θ-CuGa₂, -2.25% biaxial strain in the (001) plane | PBEsol | lowest optical phonon at the zone centre (negative if imaginary) 71.55 cm⁻¹
V₂WCN₂ in Amm2, #38, +3% biaxial strain in the (001) plane | PET-OMat-S (machine-learned potential) | energy relative to the unstrained cell 38.40 meV/atom | mean in-plane stress, positive in tension 21.09 GPa
zinc-blende copper(I) bromide, +1.6% uniaxial strain along [110] | LDA (remark: doubtful: the cell may not be fully relaxed) | lowest optical phonon at the zone centre (negative if imaginary) 158.1 cm⁻¹
TaNbNi₂Al₄ in Cm, #8, +2.25% biaxial strain in the (001) plane, other dimensions held | PBEsol | mean distance to the nearest neighbour 2.665 Å | shortest distance from Ni to its first shell of neighbours 2.628 Å | longest distance from Ni to its first shell of neighbours 2.952 Å
manganese titanate-II | TPSS | computed smallest direct gap 1.520 eV
In₃GaP₄ in R3m, #160, -1.6% biaxial strain in the (0001) plane | PBEsol | strain normal to the (0001) plane 0.928 %
Li₃In in Pm3̄m, #221 | PBE | lowest optical phonon at the zone centre (negative if imaginary) 183.8 cm⁻¹
GaScAl₂O₆ in R3, #146, -0.8% biaxial strain in the (11-20) plane | PBE (remark: doubtful) | hole mass (harmonic mean over directions) 1.737 m_e
InB₃N₃P in Pmm2, #25 | PBE+D3(BJ) | volume 12 Å³ per atom
BaSrZr₂O₆ in Fm3̄m, #225 | LAK | computed band gap 4.0 eV
NiCu3 in P4/mmm | r²SCAN | density of states within about 0.2 eV of the Fermi level 0.505 states/eV per atom | mean Fermi velocity 5.516 10⁵ m/s
SrLaGaO4 in I4mm, +1.5% biaxial strain in the (110) plane | PBEsol | volume 13 Å³ per atom
O'3-sodium nickel oxide in C2/m, #12, -2.4% biaxial strain in the (001) plane | LDA | computed band gap 0.0 eV
TaPt3S6Se2 in P2/m | optB88-vdW (remark: doubtful: the average over energy may be far from the value at the Fermi level itself, and can even change the other way) | density of states within about 0.4 eV of the Fermi level 0.329 states/eV per atom
HfSSe in P3m1, #156, +3% biaxial strain in the (0001) plane, other dimensions held | LDA | lowest optical phonon at the zone centre (negative if imaginary) 106.0 cm⁻¹
Mg2LaNi9 in R-3m, +1% biaxial strain in the (0001) plane | optB88-vdW | density of states within about 0.4 eV of the Fermi level 1.008 states/eV per atom | spin polarisation near the Fermi level -18.24 % | largest spin moment on one atom 0.231 μB
Al2SbAs in R3m, -0.8% biaxial strain in the (0001) plane | PET-OMat-S (machine-learned potential) (remark: without LO-TO splitting) | top optical phonon 351 cm⁻¹
GeSiN2O in Cc, +3% biaxial strain in the (010) plane | PBEsol (remark: doubtful) | energy relative to the unstrained cell 18.94 meV/atom
WGeSi in Cmmm, #65, +2.4% biaxial strain in the (001) plane | PBE | longest distance from Si to its first shell of neighbours 2.815 Å | strain normal to the (001) plane -0.807 %
Sn₂SSe₃ in P3m1, #156, at 1.5 GPa | PBE+D3(BJ) | lattice constant a 3.772 Å | lattice constant c 11.52 Å | density 5.925 g/cm³ | mean distance to the nearest neighbour 2.672 Å | shortest distance from Sn to its first shell of neighbours 2.613 Å | longest distance from Sn to its first shell of neighbours 2.706 Å
NiC₃P₄ in I4̄2m, #121 | MACE-MPA-0 (machine-learned potential) | lowest optical phonon at the zone centre (negative if imaginary) 138.2 cm⁻¹
hexagonal sodium phosphide in P6₃/mmc, #194 | PBEsol | volume 23 Å³ per atom [experiment: volume 23.32 Å³/atom (165 K, diffraction)]
2H-CuAlO2 in P63/mmc | revTPSS (remark: doubtful: it includes the strain energy of another functional's geometry) | energy relative to the P3m1 structure -467.4 meV/atom
MgGeF₄ in Pmn2₁, #31 | rev-vdW-DF2 | lattice constant a 3.652 Å | lattice constant b 6.039 Å | lattice constant c 6.450 Å | density 4.038 g/cm³ | mean distance to the nearest neighbour 2.008 Å
Mg2BiNbN4 in I-4m2 | PBE | energy of formation -0.5 eV per atom
tetradymite-type Sb₂SeTe₂, +2% biaxial strain in the (0001) plane | MACE-MPA-0+D3(BJ) (machine-learned potential) (remark: without LO-TO splitting) | top optical phonon 173 cm⁻¹ [experiment: unstrained Sb2SeTe2 (rhombohedral tetradymite-type, R-3m): highest zone-centre phonon 168 cm⁻¹ (300 K, polarised micro-Raman)]
HfW₂TiO₈ in Pm, #6, -1% uniaxial strain along [010] | PBEsol | lattice constant a 4.829 Å | lattice constant b 2.889 Å | lattice constant c 9.666 Å | density 8.890 g/cm³ | mean distance to the nearest neighbour 1.969 Å | shortest distance from W to its first shell of neighbours 1.943 Å
CuGaS2 in P3m1 | r²SCAN (remark: doubtful: it includes the strain energy of another functional's geometry) | energy of formation -0.6 eV per atom
MoReSe₄ in P6̄m2, #187 | r²SCAN | density of states within about 0.2 eV of the Fermi level 0.541 states/eV per atom
Pt₄Na₇Sb in R3, #146 | PET-MAD-S 1.6 (machine-learned potential) | lowest optical phonon at the zone centre (negative if imaginary) 39.80 cm⁻¹
Zr₂PtNi in Amm2, #38, -1.5% biaxial strain in the (001) plane | PBEsol | lattice constant a 4.074 Å | lattice constant b 3.319 Å | lattice constant c 10.23 Å | density 10.47 g/cm³ | mean distance to the nearest neighbour 2.688 Å | shortest distance from Ni to its first shell of neighbours 2.674 Å
GaAl3O6 in R3, +1.8% shear strain between [11-20] and [0001] | MACE-MPA-0 (machine-learned potential) | energy relative to the unstrained cell 1.063 meV/atom | shear stress 2.095 GPa